Q: What does HSE give for Fe₃Ir₈ (C2/m) (+1.12% shear strain between [001] and [010])?
A: The theoretical band gap is 0.00 eV.

Task: estimate the HSE result for Na₂SiS₃ (Cmc2₁) (on the lattice of Ag2SiS3).
Answer: theoretical band gap 4.16 eV

Q: What does RS-DDH give for Pb₂CdI₆ (P-31m)?
A: The theoretical band gap is 3.29 eV.

Q: What does PBEsol+DMFT give for Cu₂VGaO₄ (P-6m2) (on the lattice of Cu2AlGaO4)?
A: The theoretical band gap is 0.00 eV.

Task: estimate the r2SCAN+rVV10 result for ZrNbSe₂Te₂ (P3m1).
Answer: theoretical band gap 0.00 eV

Q: What does GGA-PBEsol give for SrP₆ (Pm-3m)?
A: The theoretical band gap is 0.00 eV.

Q: What does HSE give for Hf₆Co₄Cu₅Au (Amm2) (-0.8% uniaxial strain along [001])?
A: The theoretical band gap is 0.00 eV.

Q: What does HSE give for Ca₄Zr₃O₁₀ (I4/mmm)?
A: The theoretical band gap is 4.72 eV.

Task: estimate the HSE06+D3(BJ) result for C₆H₁₃ClN₂ (Cmc2₁) (at 1 GPa).
Answer: theoretical band gap 6.29 eV

Q: What does MN15-L give for hcp Cu (P63/mmc)?
A: The theoretical band gap is 0.00 eV.
Experiment gives Cu (Fm-3m) a band gap of 0 eV (a metal, no gap).

Task: estimate the M06-SX result for alpha-zinc pyrovanadate (at 3 GPa).
Answer: theoretical band gap 4.44 eV

Task: estimate the r²SCAN result for monoclinic niobium(IV) telluride (-1.5% biaxial strain in the (100) plane, other dimensions held).
Answer: theoretical band gap 0.00 eV
In experiments on unstrained NbTe2 (C2/m), the band gap is 0 eV (a metal, no gap).

Task: estimate the DFT-LDA result for NbCoCu₄ (F-43m) (+1.5% biaxial strain in the (001) plane).
Answer: theoretical band gap 0.00 eV

Task: estimate the evGW0@r2SCAN result for C₄H₂₀B₄Cl₂N₂O₆ (P-1).
Answer: theoretical band gap 7.49 eV

Q: What does GGA-PBEsol give for CuCd₂ScTe₄ (Ama2)?
A: The theoretical band gap is 0.83 eV.

Task: estimate the HSE result for niobium diphosphide (C2/m) (-2% biaxial strain in the (010) plane).
Answer: theoretical band gap 0.00 eV

Q: What does HSE06+D3 give for silicon tetrahydride (I-43m) (-2.4% biaxial strain in the (111) plane)?
A: The theoretical band gap is 8.13 eV.

Q: What does r²SCAN give for Fe₃GaAl₂ (P4/mmm) (remark: doubtful: it relaxed to a cell whose proportions differ from the given one's by over 8%)?
A: The theoretical band gap is 0.00 eV.

Task: estimate the mBJ result for ordered Zn₀.₁₂₅Cd₀.₈₇₅Se₀.₁₂₅Te₀.₈₇₅ (Pmm2).
Answer: theoretical band gap 1.59 eV

Q: What does HSEsol give for Cu₂PdAuSn₂ (P4/nmm)?
A: The theoretical band gap is 0.00 eV.

Q: What does HSE give for NaMgYI6 (P312)?
A: The theoretical band gap is 3.97 eV.

Task: estimate the r²SCAN result for In2GeS4 (I-4m2) (at 4 GPa).
Answer: theoretical band gap 0.00 eV

Task: estimate the HSE result for Na4CsH5 (R-3m).
Answer: theoretical band gap 3.14 eV

Task: estimate the HSE result for Cr3Si-type triniobium aluminide (at 3 GPa).
Answer: theoretical band gap 0.00 eV
Measurements on Nb3Al (Pm-3n) at ambient pressure find a band gap of 0 eV (a metal, no gap).

Q: What does WC give for Sc₃SnP₂ (P6₃/mmc)?
A: The theoretical band gap is 0.00 eV.

Task: estimate the r²SCAN result for Ti₆NiAs₂ (P-62m).
Answer: theoretical band gap 0.00 eV

Q: What does GGA-PBEsol give for VW₄Ge₃ (I4/mcm) (+0.75% biaxial strain in the (001) plane)?
A: The theoretical band gap is 0.00 eV.

Task: estimate the HSE result for Pt₇Cu (Fm-3m) (+1% biaxial strain in the (001) plane).
Answer: theoretical band gap 0.00 eV

Task: estimate the HSE result for Be₂Zn₃S₅ (R3m) (at 5 GPa).
Answer: theoretical band gap 3.68 eV

Q: What does OFR2 give for D022 zirconium trialuminide (I4/mmm)?
A: The theoretical band gap is 0.00 eV.
Experiment gives ZrAl3 (tetragonal, I4/mmm) a band gap of 0 eV (a metal, no gap).

Task: estimate the GGA-PBEsol result for Zr₃GeO₈ (I-42m) (-0.8% uniaxial strain along [001]).
Answer: theoretical band gap 4.05 eV

Task: estimate the HSEsol result for AgZrNO (P4/mmm) (at 10 GPa).
Answer: theoretical band gap 0.00 eV